DFT results

When YGaN2 in No. 123 is calculated with GGA-PBEsol (remark: doubtful), the density of states within about 0.2 eV of the Fermi level is 0.141 states/eV per atom.
When PtNiGe2 in P21/m is calculated with PW91, the density of states within about 0.2 eV of the Fermi level is 0.349 states/eV per atom.
We ran rSCAN on VWSi4 in No. 65 (uniaxial strain ∥ [100]: +1%) and found that its density of states within about 0.2 eV of the Fermi level is 0.312 states/eV per atom.
When β-Zr in No. 229 (pressurized to 0.5 GPa) is calculated with rSCAN, the density of states within about 0.2 eV of the Fermi level is 1.734 states/eV per atom and the mean Fermi velocity is 4.156 10⁵ m/s.
Experimentally, Pt3Fe (Pm-3m) has an ordered moment of 3.3 μB (for Fe, neutron diffraction). We ran GGA-PBE on L12 Pt3Fe in No. 221 and found that its density of states within about 0.2 eV of the Fermi level is 1.086 states/eV per atom, its mean Fermi velocity is 3.280 10⁵ m/s, its spin polarisation near the Fermi level is -36.01 % and its largest spin moment on one atom is 3.224 μB.
Measurements on RuAl (Pm-3m) find a shear modulus of 106 GPa (polycrystal, experimental column of Table 8) and a Young's modulus of 267 GPa (B2). When B2 RuAl in Pm-3m is calculated with GGA-PBE, the density of states within about 0.2 eV of the Fermi level is 0.804 states/eV per atom, the mean Fermi velocity is 5.513 10⁵ m/s, the shear modulus (Hill average) is 106.4 GPa, the Young's modulus (Hill average) is 271.0 GPa, the elastic constant C11 is 313.4 GPa and the elastic constant C12 is 142.7 GPa.
When TiWCo6 in No. 187 is calculated with GGA-PBE, the density of states within about 0.2 eV of the Fermi level is 0.973 states/eV per atom.
We ran GGA-PBE on Sc4O3Se3 in P2/m (on the lattice of Sc4O3S3) and found that its density of states within about 0.2 eV of the Fermi level is 0.248 states/eV per atom.
We ran GGA-PBEsol on Ru2IrNi in P2/m (at 10 GPa) and found that its density of states within about 0.2 eV of the Fermi level is 1.160 states/eV per atom and its mean Fermi velocity is 4.032 10⁵ m/s.
We ran GGA-PBEsol on Sr2TiNbO6 in No. 123 (+1.5% (001) biaxial strain) and found that its density of states within about 0.2 eV of the Fermi level is 0.216 states/eV per atom, its energy relative to the unstrained cell is 6.822 meV/atom and its mean in-plane stress, positive in tension is 5.623 GPa.
When VWO5 in No. 107 is calculated with vdW-DF, the density of states within about 0.2 eV of the Fermi level is 0.343 states/eV per atom.
We ran GGA-PBEsol on ordered PdNiGe0.5Si1.5 in No. 6 (under biaxial strain of +1.5% in the (001) plane, other dimensions fixed) and found that its density of states within about 0.2 eV of the Fermi level is 0.325 states/eV per atom, its energy relative to the unstrained cell is 6.896 meV/atom and its mean in-plane stress, positive in tension is 5.321 GPa.
When WAl in No. 187 (in the unit cell of TiAl) is calculated with LDA (VWN), the density of states within about 0.2 eV of the Fermi level is 0.657 states/eV per atom and the mean Fermi velocity is 5.986 10⁵ m/s.
When Rh2P in Fm-3m is calculated with LDA (VWN), the density of states within about 0.2 eV of the Fermi level is 0.317 states/eV per atom and the mean Fermi velocity is 8.612 10⁵ m/s.
When WReSe4 in P-6m2 (at 2 GPa) is calculated with GGA-PBE, the density of states within about 0.2 eV of the Fermi level is 0.510 states/eV per atom.
We ran GGA-PBE on B2 LiAu (+1% (111) biaxial strain) and found that its density of states within about 0.2 eV of the Fermi level is 0.240 states/eV per atom and its mean Fermi velocity is 11.11 10⁵ m/s.
When hcp Mg in No. 194 (+3% (10-10) biaxial strain) is calculated with GGA-PBEsol, the density of states within about 0.2 eV of the Fermi level is 0.426 states/eV per atom and the mean in-plane stress, positive in tension is 1.856 GPa.
We ran GGA-PBE on ordered Zr0.5Ti0.5N in No. 123 and found that its density of states within about 0.2 eV of the Fermi level is 0.428 states/eV per atom and its mean Fermi velocity is 7.138 10⁵ m/s.
When NaNbF3 in No. 221 (pressurized to 12 GPa) is calculated with GGA-PBE, the density of states within about 0.2 eV of the Fermi level is 0.981 states/eV per atom.
When Ga in Cmce (+2.4% uniaxial strain along [010], other dimensions held) is calculated with GGA-PBE, the density of states within about 0.2 eV of the Fermi level is 0.205 states/eV per atom.
We ran PW91 on TaP in No. 187 (in the unit cell of MoP) and found that its density of states within about 0.2 eV of the Fermi level is 0.152 states/eV per atom and its mean Fermi velocity is 4.668 10⁵ m/s.
We ran GGA-PBEsol on HfSi in Cmmm and found that its density of states within about 0.2 eV of the Fermi level is 0.398 states/eV per atom and its mean Fermi velocity is 5.358 10⁵ m/s.
In experiments on Pt (Fm-3m), the shear modulus is 62 GPa, the Young's modulus is 170 GPa (fcc), the C11 is 346.7 GPa (cubic, single crystal) and the C12 is 251 GPa (cubic, single crystal, 298 K). When fcc Pt is calculated with GGA-PBEsol, the density of states within about 0.2 eV of the Fermi level is 1.858 states/eV per atom, the mean Fermi velocity is 4.172 10⁵ m/s, the shear modulus (Hill average) is 67.88 GPa, the Young's modulus (Hill average) is 189.3 GPa, the elastic constant C11 is 364.9 GPa and the elastic constant C12 is 266.6 GPa.
When AlAsS4 in Cmmm (on the lattice of AlVS4) is calculated with PBE+rVV10L, the density of states within about 0.2 eV of the Fermi level is 0.386 states/eV per atom.
When LuRu3B2 in No. 191 is calculated with WC, the density of states within about 0.2 eV of the Fermi level is 0.620 states/eV per atom.
When PtNi3SiGe3 in Pm (-2% biaxial strain in the (001) plane) is calculated with GGA-PBE, the density of states within about 0.2 eV of the Fermi level is 0.328 states/eV per atom, the energy relative to the unstrained cell is 8.666 meV/atom and the mean in-plane stress, positive in tension is -4.724 GPa.
When Ti2SiGe in Pmmm (+4.5% shear strain between [010] and [001]) is calculated with WC, the density of states within about 0.2 eV of the Fermi level is 0.541 states/eV per atom.
We ran LDA on Co6Cu in No. 166 and found that its density of states within about 0.2 eV of the Fermi level is 1.071 states/eV per atom, its spin polarisation near the Fermi level is -64.31 % and its largest spin moment on one atom is 1.553 μB.
When B2 MnNi in Pm-3m is calculated with GGA-PBEsol, the density of states within about 0.2 eV of the Fermi level is 0.777 states/eV per atom, the mean Fermi velocity is 3.461 10⁵ m/s, the spin polarisation near the Fermi level is -63.11 %, the elastic constant C12 is 172.4 GPa, the elastic constant C44 is 120.7 GPa and the largest spin moment on one atom is 3.333 μB.
When HfZr in P-6m2 is calculated with r2SCAN+SOC, the density of states within about 0.2 eV of the Fermi level is 0.754 states/eV per atom and the mean Fermi velocity is 3.586 10⁵ m/s.
We ran GGA-PBE on ordered PdNiSi0.5Ge1.5 in No. 6 (under biaxial strain of +2% in the (001) plane, other dimensions fixed) and found that its density of states within about 0.2 eV of the Fermi level is 0.301 states/eV per atom.
When Li3Ag3PAs in No. 156 is calculated with LDA, the density of states within about 0.2 eV of the Fermi level is 0.052 states/eV per atom.